DFT results

When SrMnBi2 (I4/mmm) is measured, the volume is 30.32 Å³/atom (diffraction). We ran MACE-MPA-0 (machine-learned potential) on SrMnBi2 (I-4m2) and found that its average volume per atom is 30.5 Å³/atom.
In the lab, Te (P3121) shows a volume of 34.00 Å³/atom (diffraction). When trigonal Te (P3_121) is calculated with PET-OMat-S (machine-learned potential), the average volume per atom is 35.2 Å³/atom.